AlIn$_{5}$P$_{6}$ [Pmm2, no. 25] by r2SCAN0 -> theoretical lowest direct bandgap 2.558 eV
Cs$_{3}$SO$_{4}$H [P$\bar{4}$3m, no. 215] by DD-RSH-CAM -> theoretical lowest direct bandgap 6.038 eV
chalcopyrite AlAgSe$_{2}$ by WC -> theoretical lowest direct bandgap 1.069 eV [lab value: band gap 2.55 eV (chalcopyrite)]
gamma-Ge$_{3}$N$_{4}$, at 2.5 GPa by LDA -> theoretical lowest direct bandgap 2.156 eV
ordered Ge$_{0.75}$Si$_{0.25}$O$_{2}$ [Immm, no. 71] by PBEsol+D3(BJ) -> theoretical lowest direct bandgap 2.212 eV
YNbO4 [Cmcm] by HSE06 -> theoretical lowest direct bandgap 5.851 eV [lab value: YNbO4 (C2/c): band gap 4.4 eV (transmittance)]
Pt$_{2}$SnS$_{4}$Se$_{2}$ [P3m1, no. 156] by DD-PBE0 -> theoretical lowest direct bandgap 1.386 eV
MgAg2SnS4 [P-42m] by DSH -> theoretical lowest direct bandgap 2.245 eV
CaSr$_{2}$S$_{3}$ [P$\bar{3}$m1, no. 164] by HSE06 -> theoretical lowest direct bandgap 4.077 eV
HgCu$_{2}$GeS$_{2}$Te$_{2}$ [C2, no. 5], -1% biaxial strain in the (010) plane by HSE06 -> theoretical lowest direct bandgap 0.709 eV, strain energy 1.071 meV atom⁻¹, average in-plane normal stress (+ tensile, − compressive) -0.709 GPa
ordered Sc$_{0.5}$In$_{0.5}$N [R3m, no. 160], -1% biaxial strain in the (0001) plane by HSE06 -> theoretical lowest direct bandgap 2.324 eV
Sc$_{2}$AsPSe$_{6}$Te$_{2}$ [P1, no. 1] by HSE06 -> theoretical lowest direct bandgap 1.154 eV
ordered CsCd$_{0.5}$Zn$_{0.5}$P [P$\bar{6}$m2, no. 187] by r2SCAN -> theoretical lowest direct bandgap 0.509 eV
AlRhTiMg [F$\bar{4}$3m, no. 216] by evGW0@r2SCAN -> theoretical lowest direct bandgap 1.647 eV
Li2MgCdAs2 [P-4m2], on the lattice of Li2MgCdP2 by PBEsol -> theoretical lowest direct bandgap 1.161 eV
Sn$_{2}$Li$_{2}$AgCsS$_{4}$ [Cm, no. 8], on the lattice of CsKLi2Sn2S4 by HSE06 -> theoretical lowest direct bandgap 2.083 eV
SbAsTe$_{3}$ [Cm, no. 8] by HSE06+D3(BJ) -> theoretical lowest direct bandgap 0.461 eV, hole eff. mass (directional harmonic avg.) 0.194 m_0
ZnSrCs$_{2}$Br$_{6}$ [Fm$\bar{3}$m, no. 225] by evGW0@r2SCAN -> theoretical lowest direct bandgap 5.720 eV
ZnKRbO$_{2}$ [I4mm, no. 107] by HISS -> theoretical lowest direct bandgap 4.082 eV
ordered Cd$_{0.2}$Zn$_{0.8}$Se [I$\bar{4}$m2, no. 119], on the lattice of MgZn4Se5 by r2SCAN -> theoretical lowest direct bandgap 1.668 eV [lab value: Cd0.2Zn0.8Se (alloy, zincblende, F-43m): band gap 2.37 eV (film, 300 K, spectroscopic ellipsometry)]
SnSe$_{2}$ [Pa$\bar{3}$, no. 205] by TASK -> theoretical lowest direct bandgap 0.519 eV [lab value: SnSe2 (CdI2 type, P-3m1): smallest direct gap 1.62 eV (single crystal, 300 K, forbidden direct transitions, optical absorption edge)]
AlBN2 [Pm], +1% uniaxial strain along [100] by HSE06 -> theoretical lowest direct bandgap 4.376 eV
GeClF [Pnma, no. 62] by PBE0-1/3 -> theoretical lowest direct bandgap 5.206 eV
Ca$_{4}$PSbO [I4mm, no. 107] by HSE06 -> theoretical lowest direct bandgap 2.082 eV